First-principles data

Compound; Space group; Case; Functional; Result; expt.
TiS2; No. 164; -; LDA; "electronic DOS in a window of about ±0.2 eV centered on the Fermi energy 0.206 states/eV per atom; mean Fermi velocity ⟨vF⟩ 3.565 10⁵ m/s"; -
Hf3ZrMoWN6; No. 146; ε_biax = -1.2% in the (0001) plane; GGA-PBEsol; "electronic DOS in a window of about ±0.4 eV centered on the Fermi energy 0.383 states/eV per atom; strain-induced change in total energy 5.740 meV/atom; average in-plane normal stress (+ tensile, − compressive) -7.010 GPa"; -
VFe2Al; Fm-3m; -; GGA-PBEsol; frequency of the lowest Γ-point optical mode (negative values denote imaginary frequencies) 236.8 cm⁻¹; -
Zn3MnO4; No. 221; -; MACE-MPA-0 (machine-learned potential); bulk modulus B 167 GPa; -
Bi2OS2; No. 129; -; PET-OMat-S+D3(BJ) (machine-learned potential); stiffness matrix element C44 14.59 GPa; -
TaVFe2; No. 123; -; PET-OMat-S (machine-learned potential); E_f -0.14 eV/atom; -
InBNSb; No. 8; -; PET-MAD-S 1.6 (machine-learned potential); V/N 19.8 A^3/atom; -
Sr2FeSb2O8; No. 12; -; PBE+U; E_f -2.19 eV/atom; -
W2MoC3; No. 187; uniaxial strain ∥ [11-20]: +2%; r²SCAN; calculated energy gap 0.00 eV; -
NbWCo6; No. 187; AFM, alternating (0001) planes; r²SCAN; "electronic DOS in a window of about ±0.2 eV centered on the Fermi energy 0.723 states/eV per atom; highest spin moment of any atom 0.407 μB"; -
B1 RbCl; -; -; LDA; V/N 32.4 A^3/atom; volume = 35.63 Å³/atom (diffraction)
TiVCN; No. 160; -; GGA-PBE; E_f -1.06 eV/atom; -
KCu3O2; No. 166; -; GGA-PBEsol; "crystallographic density Dx 4.445 g/cc; mean distance to the closest neighbouring atom 1.947 Å; a 6.128 Å"; -
Fe3CoNi8; No. 10; uniaxial strain ∥ [001]: +0.75%; MACE-MPA-0 (machine-learned potential); "strain-induced change in total energy 0.448 meV/atom; axial stress under uniaxial loading (tensile positive) 1.693 GPa"; -
Cd6S3Se2Te; No. 157; uniaxial strain ∥ [1-100]: -3%; GGA-PBE; "strain-induced change in total energy 3.906 meV/atom; axial stress under uniaxial loading (tensile positive) -1.347 GPa"; -
GaNbS4; No. 166; -; PET-MAD-S 1.6 (machine-learned potential); E_f -0.52 eV/atom; -